Calculated properties

We ran LDA on cubic Si in Pm-3m and found that its cell volume per atom is 15.6 Å³/atom. As measured, Si (Fd-3m) has a volume of 20.02 Å³/atom (298 K, diffraction).
We ran rev-vdW-DF2 on orthorhombic Ag1 Fe1 H4 in Cmmm and found that its cell volume per atom is 8.3 Å³/atom.
When orthorhombic Au1 Ga1 In2 P4 in Pmm2 ((100) plane strained biaxially by +1.2%) is calculated with PET-MAD-S 1.6 (machine-learned potential), the cell volume per atom is 23.3 Å³/atom.
We ran PBEsol on A15 Mo3Ge and found that its cell volume per atom is 14.8 Å³/atom.
We ran PBE on tetragonal Al1 La2 O6 Sc1 in P4/mmm (at a pressure of 2 GPa) and found that its cell volume per atom is 12.2 Å³/atom.
We ran PET-OMAD-S (machine-learned potential) on Hf2CSi in Pmc21 and found that its cell volume per atom is 13.9 Å³/atom.
We ran rigid-ion Morse (force field) on trigonal Mg1 O4 Zn3 in P3m1 (under uniaxial strain of +2% in the [0001] direction) and found that its cell volume per atom is 11.8 Å³/atom.
We ran r²SCAN on Zn3Se2S in Cmc21 and found that its cell volume per atom is 21.7 Å³/atom.
We ran PBEsol on trigonal As2 Cd3 I2 Mn1 in P3m1 (under uniaxial strain of -1% in the [1-100] direction) and found that its cell volume per atom is 31.8 Å³/atom.
When W3MoO12 in I4mm (at 12 GPa) is calculated with PBEsol, the cell volume per atom is 13.1 Å³/atom.
When monoclinic As1 Cl1 F4 Sn4 in Cm (at a pressure of 6 GPa) is calculated with rev-vdW-DF2, the cell volume per atom is 17.9 Å³/atom.
When rhombohedral Cu2 Ge1 O6 Sn1 in R3 is calculated with PBE, the cell volume per atom is 11.0 Å³/atom.